KZn2BO3Br2 (R32): calculated and measured properties

Lattice constant a
- calculated, hybrid DFT (HSE06): 4.976 Å
- calculated, DFT (r2SCAN): 4.967 Å
- measured: 4.962 Å (293 K, X-ray diffraction)

Band gap
- calculated, MS1: 4.17 eV
- calculated, TASK: 5.92 eV
- calculated, evGW0: 7.21 eV
- calculated, DFT (r2SCAN): 4.30 eV
- calculated, DFT-PBEsol: 3.74 eV
- calculated, DSH: 7.55 eV
- calculated, r2SCAN+D3(BJ): 4.31 eV
- calculated, PBEsol+U: 3.98 eV
- calculated, hybrid DFT (HSE06): 5.41 eV
- measured: 5.93 eV (optical gap, UV absorption)

Lattice constant c
- calculated, hybrid DFT (HSE06): 28.75 Å
- calculated, DFT (r2SCAN): 28.36 Å
- measured: 28.199 Å (293 K, X-ray diffraction)